Within PBEsol, CeNi$_2$P$_2$ in I4/mmm, #139 (biaxially strained by +1.6% in the (100) plane) is found to have a volume per atom of 14 Å³/atom. Within MACE-MPA-0 (machine-learned potential), BaGe3O4 in P-62c is found to have a volume per atom of 19 Å³/atom. C6N6O3 in P21 (at 2 GPa) was studied in HSE06+D3, where its volume per atom equals 12 Å³/atom. Within GFN1-xTB (tight binding), TiPt4S3Se7 in P3m1 (remark: doubtful: it relaxed to a cell whose proportions differ from the given one's by over 8%) is found to have a volume per atom of 18 Å³/atom. Within r2SCAN, Ca$_2$Zn$_4$AlSn$_3$ in C222, #21 is found to have a volume per atom of 22 Å³/atom. Hf$_3$SbN in Pm$\bar{3}$m, #221 was studied in PET-OMat-S (machine-learned potential), where its volume per atom equals 18 Å³/atom. Ti$_5$Al$_{11}$ in P4mm, #99 was studied in PET-OMAD-S (machine-learned potential), where its volume per atom equals 16 Å³/atom. SnS$_2$O$_6$ in P$\bar{3}$m1, #164 was studied in rev-vdW-DF2, where its volume per atom equals 15 Å³/atom. Within CHGNet 0.3.0 (machine-learned potential), LaCuGe in P-6m2 is found to have a volume per atom of 22 Å³/atom. C$_5$H$_5$BO$_4$ in P2$_1$/c, #14 was studied in r2SCAN+D3(BJ)-ATM, where its volume per atom equals 10 Å³/atom. When it is measured, the volume is 10.04 Å³/atom (100 K, diffraction). Within r2SCAN, MgZr4Co5 in P4/mmm (remark: doubtful) is found to have a volume per atom of 16 Å³/atom. Within PBEsol, RaPbCl$_6$ in R$\bar{3}$, #148 is found to have a volume per atom of 27 Å³/atom. Within HSE06, Hf$_2$Sn in I4/mmm, #139 is found to have a volume per atom of 22 Å³/atom. YZrTaO6 in P-31c was studied in SevenNet-l3i5 (machine-learned potential), where its volume per atom equals 14 Å³/atom. Within r2SCAN+D3(BJ), UO$_2$F$_2$ (uranium difluoride dioxide) in R$\bar{3}$m, #166 is found to have a volume per atom of 16 Å³/atom. In the lab, UO2F2 (R-3m) shows a volume of 16.03 Å³/atom (diffraction). Within r2SCAN+D3(BJ), C$_9$H$_5$N in P$\bar{1}$, #2 (P = 2 GPa) is found to have a volume per atom of 10 Å³/atom. Experimentally, C9H5N (P-1) at ambient pressure has a volume of 11.28 Å³/atom (120 K, diffraction). Within SOGGA11, Ga$_3$In$_4$As$_4$Sb$_3$ in R3m, #160 (biaxially strained by -1% in the (0001) plane) is found to have a volume per atom of 29 Å³/atom. CdIn$_2$SiO$_6$ in R3, #146 (uniaxial [0001] strain of +1.5%) was studied in PBEsol, where its volume per atom equals 11 Å³/atom. Within HSE06, LuAu$_2$ in P6/mmm, #191 (uniaxial [0001] strain of +2.4%) is found to have a volume per atom of 21 Å³/atom. RuGaCl6 in R-3 (-1.5% biaxial strain in the (0001) plane) was studied in HSE06, where its volume per atom equals 21 Å³/atom. Within OFR2, TaSn$_2$ in P6$_4$22, #181 is found to have a volume per atom of 20 Å³/atom. In the lab, TaSn2 (Fddd) shows a volume of 22.04 Å³/atom (diffraction). Within EAM (force field), TaCo in Pm$\bar{3}$m, #221 (biaxially strained by -1% in the (001) plane) (remark: not the ground state) is found to have a volume per atom of 14 Å³/atom. Within MACE-MPA-0 (machine-learned potential), PbZn$_6$Te$_7$ in R3m, #160 is found to have a volume per atom of 32 Å³/atom. Within PBEsol, In$_2$Sn$_7$ in P$\bar{3}$1m, #162 is found to have a volume per atom of 26 Å³/atom.